GGA-PBEsol predicts that Zr5TaRu8Ga2 [P2/m] has a density of states N(E) averaged over approximately E$_{F}$ ± 0.4 eV of 0.295 states/eV per atom.
SevenNet-l3i5 (machine-learned potential) predicts that a sheet of InTe has a lowest zone-center optical phonon frequency (negative if imaginary) of 22.27 1/cm.
RPA@r2SCAN predicts that TaCo$_{5}$Al$_{4}$ [P4/mmm] has an enthalpy of formation of -0.43 eV/atom.
r2SCAN+D3(BJ) predicts that HfSn2SSe5 [P3m1] (+1.5% uniaxial strain along [1-100]) has an electron effective mass m* of 0.42 m₀.
rev-vdW-DF2 predicts that WTa2S2Se4 [P3m1] has an enthalpy of formation of -0.80 eV/atom.
GGA-PBEsol predicts that Fe$_{3}$InSn$_{2}$ [P6/mmm] (at 8 GPa) has a cell length a of 5.146 Å, a lattice parameter c of 4.256 Å, a density of 8.842 g/cc, a mean NN distance of 2.581 Å, a shortest In nearest-neighbour distance of 2.573 Å and a distance from In to its farthest first-shell neighbor of 2.573 Å.
r2SCAN meta-GGA gives TaWTi$_{2}$C$_{4}$ [C2/m] an enthalpy of formation of -0.75 eV/atom.
GGA-PBEsol predicts that Lu$_{2}$ZnGe$_{2}$ [Immm] (on the lattice of Lu2ZnSi2) has a bulk modulus B$_{0}$ of 113 GPa.
As measured, MnGeO3 (C2/c) has an ordered moment of 4.29 μB (for Mn, 4 K, neutron powder diffraction). PBEsol+U predicts that clinopyroxene manganese metagermanate (spins ferromagnetic) has a largest on-site spin moment of 4.692 Bohr magnetons.
GGA-PBEsol gives Ti$_{4}$MoIr$_{3}$ [I4/mmm] a lowest zone-center optical phonon frequency (negative if imaginary) of 100.8 1/cm.
Measurements on unstrained Fe3Sn (D0_19, P63/mmc) find an ordered moment of 2.27 μB (for Fe, 77 K). r2SCAN meta-GGA predicts that Fe$_{3}$Sn [P6$_{3}$/mmc] (+0.5% biaxial strain in the (10-10) plane) has a density of states N(E) averaged over approximately E$_{F}$ ± 0.2 eV of 0.519 states/eV per atom, a spin polarization P close to the Fermi level of -32.51 % and a largest on-site spin moment of 2.798 Bohr magnetons.
When C10H18Br2N4S2Sn (P-1) is measured, a = 8.641, b = 7.236, c = 7.337 Å (293 K, X-ray diffraction, on the paper's own axes). r2SCAN+D3(BJ) gives C$_{10}$H$_{18}$Br$_{2}$N$_{4}$S$_{2}$Sn [P$\bar{1}$] (-1.2% uniaxial strain along [010]) a cell length a of 6.961 Å, a unit-cell edge length b of 7.170 Å, a lattice parameter c of 8.613 Å, a density of 2.173 g/cc, a mean NN distance of 1.216 Å and a shortest Br nearest-neighbour distance of 2.360 Å.
SevenNet-l3i5 (machine-learned potential) gives B$_{4}$P$_{3}$As [Amm2] a bulk modulus B$_{0}$ of 131 GPa.
GGA-PBEsol gives RbPbP [P6$_{3}$mc] a Debye temperature (elastic) of 168.3 K.
vdW-DF2 gives AcRuCoO$_{6}$ [P312] (-3% biaxial strain in the (10-10) plane) a density of states N(E) averaged over approximately E$_{F}$ ± 0.2 eV of 0.438 states/eV per atom, a spin polarization P close to the Fermi level of 75.95 % and a largest on-site spin moment of 1.332 Bohr magnetons.
GGA-PBEsol predicts that Al$_{2}$SSe$_{2}$ [I4$_{1}$md] has a lowest zone-center optical phonon frequency (negative if imaginary) of 62.91 1/cm, a ⟨ε$_{∞}$⟩ of 4.865, a mean long-wavelength refractive index of 2.206 and a double refraction (n$_{e}$ − n$_{o}$) of -0.044.